Calculations on α-GeTe (#160) (at 1 GPa) with TPSS yield an average volume per atom of 26 Å³ per atom. Measurements on GeTe (Fm-3m) at ambient pressure find a volume of 27.16 Å³/atom (diffraction).

Calculations on TiIrSi (Pnma) with DFT-r2SCAN yield an average volume per atom of 15 Å³ per atom.

With DFT-PBEsol, we obtain for BaCu$_{2}$GeS$_{4}$ (#152) (+0.8% biaxial strain in the (0001) plane) an average volume per atom of 21 Å³ per atom. In experiments on unstrained BaCu2GeS4 (P31), the volume is 21.65 Å³/atom (diffraction).

Calculations on KRbMg$_{2}$As$_{2}$ (#99) with DFT-r2SCAN yield an average volume per atom of 28 Å³ per atom.

Calculations on NaAgC$_{2}$ (#123) with MACE-MPA-0 (machine-learned potential) yield an average volume per atom of 20 Å³ per atom.

With DFT-PBEsol, we obtain for Ag$_{3}$NbSe$_{4}$ (#215) an average volume per atom of 28 Å³ per atom.

With vdW-DF3-opt1, we obtain for ZnSnP$_{2}$ (#115) (+1% biaxial strain in the (001) plane) an average volume per atom of 23 Å³ per atom.

Calculations on F (P63/m) (at 1 GPa) with PBEsol+D3(BJ) yield an average volume per atom of 15 Å³ per atom.

With DFT-HSE06, we obtain for Nb$_{6}$CN$_{5}$ (#162) an average volume per atom of 11 Å³ per atom.

Calculations on AgBa$_{2}$ReO$_{6}$ (#225) with vdW-DF3-opt2 yield an average volume per atom of 15 Å³ per atom.

Calculations on CoIr2NiSi2 (I-4) with DFT-r2SCAN yield an average volume per atom of 14 Å³ per atom.

Calculations on CeTeCl (P4/nmm) with PBEsol+U yield an average volume per atom of 27 Å³ per atom.

Calculations on Ca$_{2}$Pd$_{3}$Ag (#166) with r2SCAN+SOC yield an average volume per atom of 19 Å³ per atom.

With optB88-vdW, we obtain for PdF2-type MgF$_{2}$ an average volume per atom of 10 Å³ per atom. As measured, MgF2 (P42/mnm) has a volume of 10.87 Å³/atom (diffraction).

With r2SCAN+rVV10, we obtain for Sc2Ni2Ge (Immm) (+1% biaxial strain in the (010) plane) an average volume per atom of 16 Å³ per atom.

With vdW-DF3-opt2, we obtain for Sc$_{2}$ZrPdCu$_{2}$Al$_{3}$ (#38) an average volume per atom of 17 Å³ per atom.